Calculated properties

| Formula | Space group | Case | lab value | Method | Remark | Result |
|---|---|---|---|---|---|---|
| 2H-tantalum disulfide | - | under uniaxial strain of +3% in the [11-20] direction | - | rev-vdW-DF2 | - | near-Fermi-level density of states (DOS, window half-width ≈ 0.2 eV) 0.797 states/eV per atom; strain energy 9.039 meV/atom; uniaxial stress (+ tensile, − compressive) 4.882 GPa |
| Zr2NbCN2 | Imm2, No. 44 | - | - | DFT-LDA | - | near-Fermi-level density of states (DOS, window half-width ≈ 0.2 eV) 0.328 states/eV per atom |
| Cu3Au-type Mn3Ge | - | +2% (001) biaxial strain | unstrained Mn3Ge (Pm-3m): ordered moment 0.87 μB (powder, for Mn, saturation magnetisation per Mn) | mBEEF | doubtful: the cell isn't fully relaxed | near-Fermi-level density of states (DOS, window half-width ≈ 0.2 eV) 0.633 states/eV per atom; mean carrier speed at the Fermi energy 1.935 10⁵ m/s; spin polarization P close to the Fermi level -67.99 %; maximum spin magnetic moment on a single atom 2.742 Bohr magnetons; strain energy -2.762 meV/atom; avg. in-plane stress (+ = tension) 0.872 GPa |
| Hf2Se3Te | P3m1, No. 156 | under uniaxial strain of -1.5% in the [1-100] direction | - | optB88-vdW | - | near-Fermi-level density of states (DOS, window half-width ≈ 0.2 eV) 0.190 states/eV per atom |